Formula; Symmetry; Case; Theory; Result; experiment
Mg2Cd2HgTe5; R3m; -; r2SCAN; mean atomic volume 34.7 Å³ per atom; -
tetragonal PtCo3Al4; P4/mmm, no. 123; -; PBEsol; lowest Γ-point phonon frequency excluding acoustic modes (imaginary reported as negative) 68.72 1/cm; -
rhombohedral Ga5PSb4; R3m, no. 160; -; PET-OMat-S (machine-learned potential); lowest Γ-point phonon frequency excluding acoustic modes (imaginary reported as negative) 33.56 1/cm; -
orthorhombic FeB; Cmcm, no. 63; +6.75% shear, axes [100] and [001]; PBEsol; net spin moment 0.56 μB/atom; unstrained FeB (Pnma): saturation moment per atom = 0.549 μB (powder, magnetometry)
AlB2-type ScZn2; -; -; PET-OMat-S (machine-learned potential); mean atomic volume 17.6 Å³ per atom; -
cubic VCr3; Fm-3m, no. 225; -; WC; density of states N(E) averaged over approximately EF ± 0.4 eV 0.606 states/eV per atom; -
monoclinic MgAgInSi; Cm, no. 8; -; HSE06; computed E_gap 0.00 eV; -
hexagonal CaScGa; P6_3/mmc, no. 194; -; PET-OMat-S (machine-learned potential); mean atomic volume 24.1 Å³ per atom; -
monoclinic Na2LaBiTe4; P2/m, no. 10; -; HSE06; mh* (harmonic average over directions) 0.383 m₀; -
orthorhombic CsRbLi2Zn2O4; C222, no. 21; ε_[001] = +2%, uniaxial; r2SCAN; low-frequency dielectric constant 13.6; -
ZrTiGe; P-62m; -; HSE06; density of states N(E) averaged over approximately EF ± 0.2 eV 0.428 states/eV per atom; -
Ag2TiSe3; Imm2; -; optB88-vdW; mean atomic volume 26.3 Å³ per atom; -